DFT results

TiZr2GeO8 (I-42m); r²SCAN; bulk modulus 235 GPa
Sc6In2N5 (P63/mmc); r²SCAN; bulk modulus 144 GPa
HfP2S6 (R3); r2SCAN+rVV10; bulk modulus 22 GPa
gallium aluminum sulfide GaAlS3 (Pnma); r2SCAN+rVV10; bulk modulus 49 GPa
Ag2CrO4 (Pnma); r²SCAN; bulk modulus 66 GPa [experiment: bulk modulus = 52 GPa (powder, 295 K, X-ray diffraction in a diamond-anvil cell to 3.5 GPa)]
aluminum bismuth antimonide Al4BiSb3 (I-42m); r²SCAN; bulk modulus 53 GPa
Be2MgTe2Se (P3m1); r2SCAN+rVV10; bulk modulus 57 GPa
NaSrP (P-62m); r²SCAN; bulk modulus 41 GPa